Crystal & Space group & System & Functional & Result & experiment \\
\hline
GeSi5N8 & Pm & -1.5% uniaxial strain along [001] & GGA-PBE & unit cell dimension a 7.726 Å; lattice parameter b 2.960 Å; c 7.625 Å; mass per unit volume 3.547 g cm⁻³; mean NN distance 1.744 Å; minimum distance from Ge to its nearest neighbors 1.806 Å & - \\
Tb10Mn6In3Al & R3 & - & GGA-PBE & unit cell dimension a 13.97 Å; c 8.594 Å & - \\
Zn2InAlO5 & P63/mmc & - & r²SCAN & unit cell dimension a 3.249 Å; c 22.34 Å; mass per unit volume 5.732 g cm⁻³; mean NN distance 1.947 Å; minimum distance from Al to its nearest neighbors 1.876 Å; maximum first-shell Al–neighbour separation r_max 1.878 Å & a = 3.295, c = 22.56 Å ((1,2)-type) \\
YPtBi & F-43m & +1% uniaxial strain along [111] & GGA-PBE & unit cell dimension a 6.754 Å; mass per unit volume 10.63 g cm⁻³; mean NN distance 2.919 Å; minimum distance from Y to its nearest neighbors 2.919 Å; maximum first-shell Y–neighbour separation r_max 2.942 Å; average transverse strain -0.300 % & unstrained YPtBi (half-Heusler (MgAgAs type), F-43m): a = 6.64 Å (single crystal, X-ray diffraction) \\
Lu2Mn3Co4C3 & P6/mmm & - & GGA-PBE & unit cell dimension a 4.979 Å; c 12.61 Å & - \\
SnWO5 & Pm & -0.8% biaxial strain in the (001) plane & GGA-PBEsol & unit cell dimension a 3.759 Å; lattice parameter b 3.736 Å; c 6.725 Å; mass per unit volume 6.777 g cm⁻³; mean NN distance 1.887 Å; minimum distance from O to its nearest neighbors 1.787 Å & - \\
FeTi2S2Se2 & C2/m & - & GGA-PBEsol & unit cell dimension a 12.41 Å; lattice parameter b 3.365 Å; c 5.816 Å; mass per unit volume 5.677 g cm⁻³; mean NN distance 2.348 Å; β angle of the conventional unit cell 115.9 degrees & - \\
ZrPCl & P3m1 & - & PBE+D3(BJ) & unit cell dimension a 3.662 Å; c 5.921 Å; mass per unit volume 3.807 g cm⁻³; mean NN distance 2.575 Å; minimum distance from Zr to its nearest neighbors 2.504 Å; maximum first-shell Zr–neighbour separation r_max 2.718 Å & - \\
SbNbC2 & P63mc & at 1 GPa & PBE+D3(BJ) & unit cell dimension a 3.379 Å; c 14.19 Å; mass per unit volume 5.649 g cm⁻³; mean NN distance 2.089 Å; mean Sb-site bond distance (CN = 3) 2.211 Å & - \\
PdNiGe2 & Pmn21 & -0.5% uniaxial strain along [001] & GGA-PBE & unit cell dimension a 3.575 Å; lattice parameter b 5.625 Å; c 6.054 Å; mass per unit volume 8.467 g cm⁻³; mean NN distance 2.437 Å; minimum distance from Ni to its nearest neighbors 2.446 Å & - \\
WC-type TaN & - & - & GGA-PBEsol & unit cell dimension a 2.924 Å; c 2.871 Å; mass per unit volume 15.23 g cm⁻³; mean NN distance 2.216 Å & a = 2.934, c = 2.883 Å (powder XRD refinement); TaN (ε, hexagonal, P-62m): density 13800 kg/m³, or 13.8 g/cm³ \\
WMoO6 & Cmmm & at 15 GPa & r²SCAN & unit cell dimension a 7.197 Å; lattice parameter b 12.47 Å; c 7.457 Å; mass per unit volume 5.596 g cm⁻³; mean NN distance 1.862 Å; minimum distance from O to its nearest neighbors 1.858 Å & - \\
Ga4PN3 & P-43m & at 5 GPa & GGA-PBE & unit cell dimension a 4.748 Å; mass per unit volume 5.460 g cm⁻³; mean NN distance 2.034 Å; minimum distance from P to its nearest neighbors 2.218 Å; maximum first-shell P–neighbour separation r_max 2.218 Å; ΔV/V_0 -3.416 % & - \\
Zn3InCrO6 & R3m & - & PBE+U & unit cell dimension a 3.345 Å; c 42.18 Å & - \\
CoNi3Si8 & Cmmm & +4.5% uniaxial strain along [010] & GGA-PBEsol & unit cell dimension a 7.468 Å; lattice parameter b 11.15 Å; c 3.728 Å; mass per unit volume 4.918 g cm⁻³; mean NN distance 2.310 Å; minimum distance from Co to its nearest neighbors 2.298 Å & - \\
Ta2O5 & Cmmm & +3% uniaxial strain along [100] & GGA-PBE & unit cell dimension a 3.987 Å; lattice parameter b 12.95 Å; c 3.886 Å; mass per unit volume 7.312 g cm⁻³; mean NN distance 1.961 Å; minimum distance from O to its nearest neighbors 1.916 Å & unstrained Ta2O5 (α, orthorhombic (low)): density 8.3 g/cm³ \\